First-principles data

r2SCAN gives CdGa₄P₄Se [R3m, #160] a density of 4.560 g/cm³, a mean distance to the nearest neighbour of 2.391 Å, a lattice constant a of 3.905 Å, a lattice constant c of 49.15 Å and a mean distance from the Ga site to its 4 nearest neighbours of 2.379 Å.

PBEsol predicts that KErS₂ [P6₃/mmc, #194] has a largest spin moment on one atom of 2.786 μB.

LDA (VWN) gives MnNiGe [P63/mmc] (spins up-down-up-down) a magnetic moment of 0.00 μB/atom.

HSE06 predicts that Na₂SiN₂ [C2/m, #12] (remark: doubtful) has a computed band gap of 1.17 eV.

HSE06 predicts that Ti2NbVO8 [P2/m] (+0.5% biaxial strain in the (001) plane) has a largest spin moment on one atom of 1.816 μB.

PBEsol gives MnTiVO₄ [Cm, #8] a volume of 10.2 Å³/atom.

AM05 predicts that rhombohedral LaCuO₃ has a formation energy of -2.06 eV/atom.

As measured, Pt7Cu (Fm-3m) has a volume of 14.77 Å³/atom (diffraction). r2SCAN gives Pt₇Cu [Fm3̄m, #225] a volume of 14.9 Å³/atom.

HSE06 gives Cd₄S₃Te [Pm, #6] a computed smallest direct gap of 1.321 eV.

SevenNet-0 (machine-learned potential) gives Li₂BaNb₂O₇ [I4/mmm, #139] (remark: without LO-TO splitting) a highest zone-center phonon of 771 cm-1.

PBEsol gives Sn₄Cd₄SeSTe₆ [P1̄, #2] a density of states within about 0.4 eV of the Fermi level of 0.201 states/eV per atom.

Experimentally, unstrained GaSe (P63/mmc) has a smallest direct gap of 1.97 eV (powder, diffuse reflectance). B3LYP predicts that beta-gallium(II) selenide [P6₃/mmc, #194] (uniaxial [0001] strain of +1%) has a computed smallest direct gap of 2.278 eV and a median energy of the optical transitions of 5.934 eV.